Crystal & Symmetry & System & Theory & Remark & Result & expt. \\
\hline
Co$_{2}$Pt$_{4}$AuCu & No. 99 & - & r2SCAN & - & formation enthalpy -0.1 eV/atom & - \\
GaAl$_{3}$As$_{2}$P$_{2}$ & No. 6 & -4.5% uniaxial strain along [010], other dimensions held & r2SCAN & - & theoretical min. direct gap 1.341 eV & - \\
Cd$_{5}$S$_{3}$Se$_{2}$ & No. 8 & - & r2SCAN & - & electron band mass 0.12 m0 & - \\
oxygen (O) & No. 136 & at 8 GPa & LDA+SOC & - & largest atomic spin magnetic moment 0.775 Bohr magnetons; largest magnitude of the atomic orbital moment μ$_{L}$ 0.001 Bohr magnetons & - \\
Pd$_{3}$AuSn$_{2}$Sb$_{6}$ & No. 148 & - & PBEsol+DMFT & - & largest long-lived d-shell local moment in the paramagnetic state 0.000 Bohr magnetons; highest instantaneous on-site magnetic moment of the d electrons 0.746 Bohr magnetons; mass enhancement m*/m 1.004 & - \\
LiNbO3-type TiNiO$_{3}$ & - & - & PBEsol+DMFT & not the ground state & theoretical E$_{gap}$ 3.2 eV & - \\
Ga$_{4}$Al$_{3}$N$_{2}$As$_{5}$ & No. 44 & - & PBEsol & - & formation enthalpy -0.3 eV/atom & - \\
LaAg$_{2}$GeSb & No. 129 & - & OFR2 & - & mean density of states in a window of roughly ±0.2 eV centred on E$_{F}$ 0.153 states/eV per atom & - \\
Fe$_{2}$RuAl$_{3}$ & No. 123 & - & PET-OMat-S (machine-learned potential) & - & mean atomic volume 13 A^3/atom & - \\
NbW & No. 38 & -1.6% uniaxial strain along [001] & r2SCAN & - & mean density of states in a window of roughly ±0.2 eV centred on E$_{F}$ 0.644 states/eV per atom; strain energy per atom 2.137 meV atom⁻¹; longitudinal stress in uniaxial tension (+) or compression (−) -2.811 GPa & - \\
Cd$_{8}$S$_{6}$TeSe & No. 6 & - & SevenNet-0 (machine-learned potential) & without LO-TO splitting & ω$_{max}$(Γ) 255 1/cm & - \\
C$_{13}$H$_{6}$Cl$_{2}$N$_{3}$O$_{2}$ & No. 14 & -4.5% biaxial strain in the (001) plane & r2SCAN+D3(BJ) & - & mean atomic volume 11 A^3/atom & unstrained C13H6Cl2N3O2 (P21/c): volume = 12.42 Å³/atom (293 K, diffraction) \\
Nb$_{6}$MoPd & No. 65 & - & PBEsol & - & mean density of states in a window of roughly ±0.2 eV centred on E$_{F}$ 0.790 states/eV per atom & - \\
Ni3Te4 & R-3m & at 15 GPa & WC & - & theoretical E$_{gap}$ 0.0 eV & - \\
RbKNaAs & No. 186 & - & SevenNet-l3i5 (machine-learned potential) & - & wavenumber of the lowest-lying optical phonon at the Brillouin zone centre (negative if imaginary) 42.46 1/cm & - \\
GaS & R-3m & - & r2SCAN+D3(BJ) & - & directionally averaged hole effective mass (harmonic mean) 0.459 m0 & - \\
Zr4Ti2MoBi & Amm2 & - & PBEsol & without LO-TO splitting & ω$_{max}$(Γ) 231 1/cm & - \\
Ba3SrPd4Te4 & C2 & +1.5% biaxial strain in the (010) plane, other dimensions held & PBEsol & - & strain energy per atom 4.299 meV atom⁻¹; avg. in-plane stress (+ = tension) 1.776 GPa & - \\
AuGaSnSe4 & I-4 & - & vdW-DF & - & electron band mass 0.11 m0 & - \\
Ca$_{2}$FeCuO$_{4}$ & No. 65 & - & PBEsol & - & formation enthalpy -2.0 eV/atom & - \\
Li$_{14}$P$_{2}$N$_{6}$O$_{3}$ & No. 147 & -1.2% biaxial strain in the (0001) plane & r2SCAN & - & strain energy per atom 2.138 meV atom⁻¹; avg. in-plane stress (+ = tension) -2.669 GPa & - \\
B2CuGeO6 & No. 148 & - & MACE-MPA-0 (machine-learned potential) & - & c$_{11}$ 322.5 GPa; c$_{12}$ 141.5 GPa; c$_{13}$ 74.21 GPa; c$_{33}$ 223.6 GPa; c$_{44}$ -3.80 GPa & - \\
InAl$_{5}$As$_{3}$P$_{3}$ & No. 156 & - & r2SCAN & - & electron band mass 0.33 m0 & - \\
ScZr$_{4}$TiPb$_{4}$ & No. 83 & - & PBEsol & - & c$_{33}$ 148.1 GPa; c$_{44}$ 72.76 GPa; Poisson's ratio (Voigt–Reuss–Hill average) 0.275; longitudinal sound velocity v$_{l}$ (polycrystalline) 4.282 km s⁻¹; transverse sound velocity v$_{t}$ of the polycrystalline aggregate 2.384 km s⁻¹; Debye temperature from elastic wave velocities 278.4 K & - \\